| compound | space group | case | functional | remark | result | experiment |
|---|---|---|---|---|---|---|
| Si₂CGe | Pmn2₁, #31 | - | PBEsol | - | density of states N(E) averaged over approximately EF ± 0.2 eV 0.171 states/eV per atom | - |
| ordered Hf₀.₅Zr₀.₅GeO₄ | I4̄, #82 | neutral O self-interstitial, 24-atom cell | PBE | - | calculated max. energy gap near EF 3.932 eV; calculated energy gap between occupied and unoccupied states 3.932 eV | - |
| Al₂O₃ (aluminum(III) oxide) | R3m, #160 | (112̄0) facet, 6.0 Å film | HSE06 | - | calculated VBM–CBM gap 5.8 eV | bulk Al2O3 (α, R-3c): band gap = 8.8 eV (direct) |
| ordered In₀.₅Al₀.₅P | R3m, #160 | - | r2SCAN | - | calculated max. energy gap near EF 1.515 eV; calculated energy gap between occupied and unoccupied states 1.515 eV | In0.5Al0.5P (alloy, F-43m): smallest direct gap = 2.69 eV (film, 5 K) |
| zinc-blende gallium(III) antimonide | - | - | PBE | - | length of lattice vector a 6.217 angstrom | a = 6.094 Å (cubic, 298 K) |
| Be₂B (diberyllium boride) | - | (111)-cut slab, about 11 Å thick, with Mn for the outermost Be | RPBE | - | work function 3.1 eV | - |
| L12 MnNi3 | Pm-3m | neutral Mn vacancy, 32-atom cell | PBE | - | average outward breathing displacement of the defect's nearest neighbours -0.042 angstrom; maximum host-atom displacement 0.042 angstrom | - |
| CsICl2 | R-3m | neutral Cl-on-I antisite, 32-atom cell, from the pure elements | PBEsol | doubtful: it includes the strain energy of another functional's geometry | defect formation energy 0.5 eV | - |
| umangite (Cu₃Se₂) | - | (100) facet, 12.5 Å film | PBEsol | - | work function 5.5 eV | - |
| Cs4Pb4BrCl11 | Pm | - | MS2 | doubtful: it includes the strain energy of another functional's geometry | mixing energy relative to CsPbBr₃ and CsPbCl₃ in the Pnma structure 0.533 meV atom⁻¹ | - |
| cubic aluminum monophosphide | - | neutral Al-site vacancy, 54-atom cell | HSE06 | - | calculated max. energy gap near EF 0.838 eV; calculated energy gap between occupied and unoccupied states 0.354 eV; net spin magnetic moment per cell 3 μB; maximum spin magnetic moment on a single atom 0.302 μB | undoped AlP (F-43m): band gap = 2.45 eV (300 K, indirect absorption edge) |
| Ru₃PtO₈ | Cmmm, #65 | - | SevenNet-l3i5 (machine-learned potential) | - | compression modulus 243 GPa | - |
| Ge5SiAsP5 | - | neutral As-on-P antisite (site 3 of 5) in a sheet, 36-atom cell | PBE | - | distance between the outermost atomic planes 5.019 angstrom; average outward breathing displacement of the defect's nearest neighbours 0.022 angstrom; maximum host-atom displacement 0.041 angstrom | - |
| zinc-blende GaP | F-43m | (110) surface, 11.5 Å film | PBE+D4 | - | ionization potential 5.3 eV | ionisation energy = 5.95 eV ((110) face) |
| LiNbO3-type zinc metagermanate | - | - | rigid-ion Morse (force field) | - | average volume per atom 9 Å³ per atom | - |
| In₅GaSb₅As | Cm, #8 | - | r2SCAN | - | mean As–neighbor distance (4 nearest neighbors) 2.653 angstrom; mean Sb–neighbor distance (4 nearest neighbors) 2.807 angstrom | - |
| Be₃CdS₃Se | R3m, #160 | - | HSE03 | - | calculated smallest direct gap 1.731 eV | - |
| ordered Ba₀.₅Sr₀.₅Mg | Cm, #8 | - | PBE | - | minimum nearest-neighbour distance 3.122 angstrom | - |
| Zn₃As₂P₄ | P4̄3m, #215 | - | LDA | - | density of states N(E) averaged over approximately EF ± 0.4 eV 0.238 states/eV per atom | - |
| MgP₂SnS₆ | C2, #5 | - | rev-vdW-DF2 | - | average volume per atom 23 Å³ per atom | - |
| Pb3ZrHfTiO9 | Pm | - | rSCAN | doubtful: it includes the strain energy of another functional's geometry | mixing energy relative to Pb₃ZrTi₂O₉ and Pb₃ZrHf₂O₉ in the Pm structure 1.812 meV atom⁻¹ | - |
| ordered Hf₀.₂₅Zr₀.₇₅C | Pm3̄m, #221 | - | SevenNet-l3i5 (machine-learned potential) | - | compression modulus 229 GPa | - |
| orthorhombic tridymite (silicon(IV) oxide) | C222₁, #20 | Si-site Ga, 1 in 12 | r2SCAN | doubtful: it includes the strain energy of another functional's geometry | ΔE_sub 6.2 eV | - |
| Hf2SnSiO8 | I-4m2 | neutral Hf vacancy (4-fold site), 24-atom cell | PBE | - | net spin magnetic moment per cell 4 μB; maximum spin magnetic moment on a single atom 0.441 μB | - |